Simulation summary

According to r2SCAN+U, Zr$_{3}$Ni$_{34}$O$_{40}$ (space group I4/mmm) has an atomic volume of 9.7 Å3/atom.
At the DFT (r2SCAN) level, B1 CaO shows a largest eigenvalue of κ$_{lat}$ (r2SCAN, phonon BTE, T = 300 K) of 28.21 W/mK.
According to Meep, on r2SCAN, GaTi$_{2}$Si$_{3}$ (space group C2) has a wire-grid polarisation extinction ratio for 365 nm light of 40.9 dB and a pass-axis transmittance of the wire grid at 365 nm of 62 %.
According to HSE06+D3, SnNaN (space group P6$_{3}$mc) has a theoretical bandgap energy of 1.98 eV.
According to r2SCAN, harmonic, Al$_{2}$CuRh$_{3}$ (space group P4/mmm) (element: Al) has a 1D u$_{rms}$(Al) at 298 K (r2SCAN) of 0.07 Å.
According to PBEsol+U, on the structure from r2SCAN+U, of the electrons alone, at long wavelengths, MoFeBa$_{3}$O$_{7}$ (space group I4mm) has a refractive index of 2.395 and a birefringence Δn of 0.168.
According to isotropic Eliashberg theory in r2SCAN, AlV$_{3}$C$_{2}$ (space group P6$_{3}$/mmc) has an isotropic Eliashberg T$_{c}$ of 0.0 K.
According to r2SCAN+rVV10, Li2B2S5 (space group C2/c) has an atomic volume of 15.2 Å3/atom. In the lab, Li2B2S5 (Cmcm) shows a volume of 19.45 Å³/atom (diffraction).
According to Boltzmann equation in the hybrid HSE06, TaCu$_{3}$Se$_{2}$S$_{2}$ (space group Cmm2) has a relative coherence contribution to the lattice thermal conductivity at room temperature (BTE, HSE06) of 1.11 %, a max-to-min anisotropy ratio of the phonon thermal conductivity at room temperature from HSE06 BTE calculations of 1.12, a phonon thermal conductivity κ$_{ph}$ in the direction where it is lowest, from the Boltzmann equation with HSE06 at room temperature of 4.48 W/mK, a mode-averaged phonon linewidth normalized by frequency at room temperature with the HSE06 hybrid functional of 2.4 % and an average lattice thermal conductivity at room temperature (HSE06) of 4.65 W/mK.
At the DFT (r2SCAN) level, Hf3PtN (space group Cmcm) (remark: without scattering by electrons; metallic, and in good metals electrons carry most of the heat; the lattice part leaves out scattering by electrons, so may be too high) shows a lattice contribution to the thermal conductivity along a at room temperature (Boltzmann transport, r2SCAN functional) of 6.83 W/mK, a b-axis lattice thermal conductivity at room temperature from the Boltzmann transport equation with r2SCAN of 4.17 W/mK, a κ$_{L}$,c(300 K) from DFT (r2SCAN) + phonon BTE of 6.44 W/mK, a κ$_{L}$ (avg., isotopically pure, 300 K, r2SCAN-BTE) of 5.87 W/mK and a largest eigenvalue of κ$_{lat}$ (r2SCAN, phonon BTE, T = 300 K) of 6.83 W/mK.
At the r2SCAN+rVV10 level, AuCsSiS$_{3}$ (space group C2/m) shows a mass density of 4.49 g/cm³, a formation energy ΔE$_{cp}$ relative to the most competing phases of -5 meV atom⁻¹ and a cohesive energy of 4.03 eV atom⁻¹.
At the r2SCAN+rVV10 level, the CrSeCl (001) surface (space group Pmmn) shows an E$_{surf}$ of 0.14 J m⁻².